DFT results

Compound; Space group; System; Theory; Remark; Result; measured
C₁₈H₁₀Cl₂As₂; P2₁/c, #14; -; r2SCAN+D3(BJ); -; volume per atom 12.3 Å3/atom; -
PdHf; P4/nmm, #129; biaxially strained by +3% in the (110) plane, cell otherwise fixed; r2SCAN+rVV10; -; "electronic density of states near the Fermi level (within about 0.2 eV) 0.888 states/eV per atom; mean carrier speed at the Fermi energy 2.341 10⁵ m/s"; -
hcp nickel; -; under uniaxial strain of +3% in the [0001] direction; r2SCAN-L; -; volume per atom 10.9 Å3/atom; unstrained Ni (Fm-3m): volume = 10.94 Å³/atom (diffraction)
GaIn₄P₄Sb; R3m, #160; -; SOGGA11; -; volume per atom 26.8 Å3/atom; -
NiCoSi₄; Pmmn, #59; -; r2SCAN meta-GGA; -; longest Co bond length in the first coordination shell 2.306 Å; -
Mo₂Y₅O₁₂; C2/m, #12; -; DFT (PBEsol); -; volume per atom 12.9 Å3/atom; volume = 13.10 Å³/atom (diffraction)
Zn₃Mg₄O₇; R3m, #160; -; MACE-MPA-0+D3(BJ) (machine-learned potential); -; E_form -2.33 eV atom⁻¹; -
NiCo; C2/m, #12; -; DFT-LDA; doubtful: it includes the strain energy of another functional's geometry; E − E(P4/nmm) 10.77 meV/atom; -